DFT results

trigonal BiZnHgBr (space group P3m1, #156), (112̄0)-oriented surface, 7.0 Å thin film by DFT-PBE -> ionization potential (IP) 4.73 eV
monoclinic ordered W₀.₅Mo₀.₅SSe (space group Cm, #8), 2D sheet, 2 layers thick by r2SCAN+D3(BJ) -> ionization potential (IP) 5.37 eV
ordered GaTe₀.₂₅Se₀.₂₅S₀.₅, neutral Te(Se) defect in a sheet, 32-atom host supercell by DFT-HSE06 (remark: doubtful) -> ionization potential (IP) 6.00 eV
KF (space group Fm-3m), (001) surface, 10.6 Å film by PBE+D3 -> ionization potential (IP) 6.03 eV; vs experiment: KF (Fm-3m): ionisation energy 10.44 eV (photoelectric threshold)
GaAlNP (space group P3m1), (11-20) surface, 3.5 Å film by DFT-PBE -> ionization potential (IP) 5.72 eV
monoclinic SnTiZrSe₆ (space group Cm, #8), 2D sheet, 1 layer thick by DFT (LDA) -> ionization potential (IP) 5.72 eV
In₃Sb₃Se₂STe₆, 2D sheet by BLYP (remark: doubtful) -> ionization potential (IP) 5.64 eV
SnS2 (space group Fd-3m), (001) surface, 13.2 Å film by DFT-PBE -> ionization potential (IP) 5.99 eV; vs experiment: SnS2 (2H polytype, hexagonal layered, P-3m1): ionisation energy 6.44 eV (single crystal, (001) face, 300 K, XPS valence band and secondary electron cut-off)
monoclinic PtSn₂SSe₅ (space group Cm, #8), 2D sheet, 2 layers thick by DFT-HSE06 (remark: doubtful) -> ionization potential (IP) 6.46 eV
In2SeS (space group P-3m1), sheet, 1 layer by DFT-HSE06 (remark: doubtful) -> ionization potential (IP) 6.86 eV
tetragonal SnTiSr₂O₆ (space group I4/m, #87), (100)-oriented surface, 8.4 Å thin film by DFT-PBE -> ionization potential (IP) 6.27 eV
monoclinic AlGaO₃, (100)-oriented surface, 11.8 Å thin film by DFT-PBE -> ionization potential (IP) 6.82 eV
HfZrO4 (space group I41/a), (110) surface, 3.6 Å film by DFT-PBEsol -> ionization potential (IP) 6.13 eV
α-cristobalite SiO2 (space group P41212), (001) surface, 5.3 Å film by HSE06@PBE -> ionization potential (IP) 8.98 eV; vs experiment: SiO2 (amorphous): ionisation energy 9.4 eV
orthorhombic Ga₂InN₃ (space group Cmc2₁, #36), (100)-oriented surface, 9.9 Å thin film by PBE+D3(BJ) -> ionization potential (IP) 6.05 eV
WS2, sheet by DFT-r2SCAN -> ionization potential (IP) 5.93 eV